DFT results

In the lab, CuSbS2 (Pnma) shows a formation enthalpy of -127 kJ/mol, or -0.329 eV per atom (at 298 K, by electromotive force measurements). Within MS2, chalcostibite copper antimony disulphide is found to have an enthalpy of formation of -0.22 eV per atom.
Within revPBE+D3, inverse spinel magnesium ferrite [Imma] (remark: D3 may have made this false; without LO-TO splitting) is found to have a highest-frequency Γ mode without LO–TO splitting of 629 cm-1.
In<sub>2</sub>Ba<sub>2</sub>Se<sub>5</sub> [Pbca] (on the r2SCAN+rVV10 structure) was studied in B3LYP, where its calculated VBM–CBM gap equals 2.70 eV.
As measured, CsCl (Pm-3m) has a formation enthalpy of -2.244 eV/atom (CsCl type, 298 K). Within r2SCAN+D4, alpha-caesium chloride is found to have an enthalpy of formation of -2.29 eV per atom.
Measurements on BaFeF4 (Cmc21) find a volume of 15.33 Å³/atom (diffraction). Within r2SCAN+rVV10, BaFeF4 [Cmc21] is found to have an average volume per atom of 14.8 Å3/atom.
Experimentally, CuAlTe2 (I-42d) has a band gap of 2.06 eV. CuAlTe2 [I-42d] was studied in SCAN, where its calculated VBM–CBM gap equals 1.49 eV.
In experiments on Sr2YTaO6 (P21/c), the band gap is 4.7 eV (powder, diffuse reflectance). Within HSE06+D3, Sr2YTaO6 [P21/c] is found to have a calculated E<sub>g</sub>^dir of 5.63 eV.
As measured, PdErSb (F-43m) has a band gap of 0.28 eV (polycrystal, Arrhenius slope of high-temperature resistivity). Within optB88-vdW, PdErSb [F-43m] (remark: 4f levels left out) is found to have a calculated VBM–CBM gap of 0.20 eV.